Computed values

Crystal; Space group; System; observed; Method; Remark; V/N [A^3/atom]
VMo6Cr; Cmmm, #65; -; -; SevenNet-0 (machine-learned potential); -; 15.2
Nb2Ti3V4; P-3m1, #164; -; -; HSE; -; 15.5
C16H8F2N2Te2; P2_1/c, #14; -; -; r2SCAN+D3(BJ); -; 12.3
TiRu2Ni3Al4; P4mm, #99; -; -; SevenNet-0 (machine-learned potential); -; 13.0
Hg2Be3Se3Te2; Cm, #8; +2% uniaxial strain parallel to [010]; -; SevenNet-0 (machine-learned potential); -; 24.2
Pd4Co5Ni; P-6m2; -; -; MACE-MPA-0 (machine-learned potential); -; 12.9
CaB4O7; Cmcm, #63; -; -; GGA-PBEsol; -; 8.3
Na2LuScTe4; P2/m; -; -; r²SCAN; -; 29.8
Cd2SnS3; P-3m1; -; -; r²SCAN; -; 21.8
PbZn3SSe3; P3m1; -; -; GGA-PBEsol; -; 24.6
La3TaS7; Cmcm, #63; ε_biax = +2% in the (001) plane; -; GGA-PBEsol; -; 23.5
rhombohedral ErOF; -; ε_biax = +2% in the (0001) plane; -; PET-OMat-S (machine-learned potential); -; 13.3
BaAgSi6; P4/mmm, #123; -; -; r²SCAN; -; 19.7
YNaSn2S4; P2/m; -; -; SCAN+rVV10; -; 23.4
Co2Ag3Al3; P4/mmm, #123; at 5 GPa; -; r2SCAN+rVV10; doubtful; 13.8
LiNbRhAl; F-43m, #216; -; -; optB88-vdW; -; 14.6
tetradymite-type Sb2SeTe2; -; -; volume 30.32 Å³/atom (302 K, diffraction); r2SCAN+D3(BJ); -; 30.8
CSe2; Cmce, #64; -; -; r2SCAN+D3(BJ); -; 28.9
Ge3Se4; C2/m, #12; ε_biax = +1.6% in the (010) plane; -; r²SCAN; -; 23.5
Ca3Sc2ZrO9; P-3m1, #164; -; -; MACE-MPA-0 (machine-learned potential); -; 14.0
W2MoCrN4; P-6; -; -; r²SCAN; doubtful; 9.7
IrPt2PdSi4; Pm, #6; -1.6% uniaxial strain parallel to [001]; -; PET-OMAD-S (machine-learned potential); -; 14.5
InGaAl3P5; R3m, #160; ε_biax = +1.2% in the (0001) plane; -; GFN1-xTB (tight binding); -; 22.9
RhFeNi2O6; R3, #146; R3 atomic arrangement with 50% mixed pairs; -; GGA-PBEsol; doubtful; 9.2